## hexagonal Mg₂IrSi (space group P6₃/mmc, No. 194)
r2SCAN results
average volume per atom: 16.6 Å³/atom

## Tl3AsSe3 (space group R3m)
r2SCAN+rVV10 results
average volume per atom: 28.8 Å³/atom
measured: volume 28.50 Å³/atom (diffraction)

## triclinic AgFeV₂O₇ (space group P1̄, No. 2)
r2SCAN+U results
average volume per atom: 12.9 Å³/atom
measured: volume 12.93 Å³/atom (293 K, diffraction)

## dehydroxylated pyrophyllite (Al2Si4O11) (space group P-1)
r2SCAN+rVV10 results
average volume per atom: 12.8 Å³/atom
measured: volume 13.06 Å³/atom (diffraction)

## tetragonal Ba₂Hg (space group I4/mmm, No. 139)
r2SCAN+rVV10 results
average volume per atom: 44.2 Å³/atom
measured: volume 44.66 Å³/atom (diffraction)

## cubic Ir₇Ga (space group Fm3̄m, No. 225)
PBEsol results
average volume per atom: 14.0 Å³/atom

## monoclinic Na₅Hf₂F₁₃ (space group C2/m, No. 12)
r2SCAN results
average volume per atom: 13.1 Å³/atom
measured: volume 13.40 Å³/atom (293 K, diffraction)

## cubic NbCo₅ (space group F4̄3m, No. 216)
r2SCAN results
average volume per atom: 12.0 Å³/atom

## monoclinic ordered Zr₀.₅Ti₀.₅O₂ (space group P2/c, No. 13), spin-paired calculation
r2SCAN+rVV10 results
average volume per atom: 10.5 Å³/atom

## hexagonal MgHfB₄ (space group P6/mmm, No. 191)
r2SCAN results
average volume per atom: 9.8 Å³/atom

## triclinic CuBe₈Al₇Si₈N₂₄ (space group P1, No. 1)
r2SCAN results
average volume per atom: 9.0 Å³/atom

## tetragonal In₂GeTe (space group I4̄2d, No. 122)
r2SCAN+rVV10 results
average volume per atom: 32.2 Å³/atom

## triclinic Sr₂₄NbW₇O₄₈ (space group P1̄, No. 2)
r2SCANh results
average volume per atom: 14.3 Å³/atom

## ZnGaAsS (space group Pmm2)
r2SCAN+rVV10 results
average volume per atom: 21.1 Å³/atom

## orthorhombic Hf₂₄InSi₁₅ (space group Imm2, No. 44)
r2SCAN results
average volume per atom: 18.2 Å³/atom

## rhombohedral Sn₃Se₄ (space group R3̄m, No. 166)
r2SCAN results
average volume per atom: 27.3 Å³/atom

## orthorhombic Sc₆IrAg₅ (space group Cmmm, No. 65)
r2SCAN results
average volume per atom: 19.3 Å³/atom

## monoclinic Mn₃Pd₇ (space group C2/m, No. 12)
revTPSS results
average volume per atom: 14.4 Å³/atom

## tetragonal CuAl₃P₂Se₂ (space group P4̄m2, No. 115)
r2SCAN results
average volume per atom: 21.0 Å³/atom

## monoclinic RbLaW₂O₈ (space group C2/m, No. 12)
HSE06 results
average volume per atom: 14.7 Å³/atom
measured: volume 14.68 Å³/atom (diffraction)

## rhombohedral Fe₃Al₁₃ (space group R3c, No. 161)
r2SCAN results
average volume per atom: 14.3 Å³/atom

## Sr6HoSc(BO3)6 (space group R-3)
r2SCAN results
average volume per atom: 12.5 Å³/atom

## monoclinic HfTiC (space group C2/m, No. 12)
PBEsol results
average volume per atom: 14.6 Å³/atom

## hexagonal TmZnAl (space group P6₃/mmc, No. 194)
r2SCAN results
average volume per atom: 19.7 Å³/atom